crystal  space group  case  measured  method  remark  result
In6AlAs4Sb3  No. 160  (0001) plane strained biaxially by -2%  -  PET-OMat-S (machine-learned potential)  -  strain-induced change in total energy 7.637 meV atom⁻¹; ⟨σ_∥⟩ (tension positive) -1.978 GPa
SiGe2N4  P21/m  -  -  PET-OMat-S (machine-learned potential)  -  volume 12.0 A^3/atom
AuSbCl2I2  No. 156  -  -  revPBE+D3(BJ)  -  average DOS within approximately ±0.2 eV of the Fermi level 0.602 states/eV per atom
Mo2Co  I4/mcm  -  -  SevenNet-0 (machine-learned potential)  -  bulk modulus 230 GPa
Sr2PbSnO6  P4/mmm  at 5 GPa  -  DFT (PBEsol)  -  average DOS within approximately ±0.2 eV of the Fermi level 0.158 states/eV per atom
cuprite (Cu2O)  -  -  highest zone-centre phonon = 605 cm⁻¹ (cuprite, single crystal, infrared reflectance with Kramers-Kronig transformation)  PBE+U  without LO-TO splitting  maximum zone-center phonon frequency (no LO-TO splitting) 589 1/cm
VTe2  -  nanosheet  -  PW91  -  net magnetic moment μ 0.22 Bohr magnetons per atom
PbBr2  Pnma  -1% uniaxial strain along [100]  unstrained PbBr2 (orthorhombic, Pnma): density = 6.63 g/cm³  rev-vdW-DF2  -  a-axis lattice constant 7.464 angstrom; cell parameter along the b axis 4.478 angstrom; lattice parameter c 12.99 angstrom; density 5.612 g/cm³; average nearest-neighbor distance 3.046 angstrom; smallest first-neighbour distance of lead 3.045 angstrom
InGaAlN3  No. 156  (0001) plane strained biaxially by +0.75%  -  PET-MAD-S 1.6+D3(BJ) (machine-learned potential)  -  strain-induced change in total energy 1.627 meV atom⁻¹; ⟨σ_∥⟩ (tension positive) 2.756 GPa
SnSi4C5  P3m1  +1.6% biaxial strain in the (0001) plane  -  GW (G₀W₀@PBE)  -  calculated minimum direct band gap 3.098 eV
Bi2Te2S  No. 166  (0001) plane strained biaxially by +3.6%  unstrained Bi2Te2S (R-3m): band gap = 0.22 eV (polycrystal, from the Seebeck coefficient against temperature)  hybrid DFT (HSE06)  doubtful: the step to a band edge, which was taken from another method's bands, may not hold here  calculated bandgap energy 0.00 eV
GeSi5C5Sn  No. 146  (0001) plane strained biaxially by -1%  -  DFT (PBE)  -  wavenumber of the lowest-lying optical phonon at the Brillouin zone centre (negative if imaginary) 140.9 1/cm; average high-frequency dielectric constant 9.323; orientationally averaged refractive index in the long-wavelength limit 3.053; optical birefringence (extraordinary minus ordinary) 0.063
SnSi7  No. 215  -  -  GW (G₀W₀@PBE)  -  calculated bandgap energy 0.69 eV
HfZrSiGeO8  No. 119  (001) plane strained biaxially by +2.4%  -  DFT (r2SCAN)  -  electron band mass 2.30 m_e
CaFeCO4  No. 66  -  -  PBE+U  -  net magnetic moment μ 0.00 Bohr magnetons per atom
diamond-cubic Si  Fd-3m  at 8 GPa  Si (Fd-3m) at ambient pressure: volume = 20.02 Å³/atom (298 K, diffraction)  DFT (PBE)  -  volume 18.9 A^3/atom